First-principles data

Formula  Space group  Theory  Energy of formation [eV per atom]  experiment
Cs₄K₂(O₂)₃  #71  r2SCAN  -1.14  -
Cs₂Hg₃Te₄  #72  r2SCAN+rVV10  -0.63  -
Hf3GeN  Cmcm  r2SCAN  -1.24  -
I  Cmce  PBE  0.00  -
CeGa₆  #125  PBE  -0.32  -
CdSO4  P3121  r2SCAN  -1.50  CdSO4 (Pmn21): formation enthalpy -926.17 kJ/mol (298 K)
Gd₃FeO₆  #36  r2SCAN+U  -3.30  -
CaAg₂  #191  r2SCAN  -0.25  CaAg2 (Imma): formation enthalpy -72 kJ/mol (by solution calorimetry)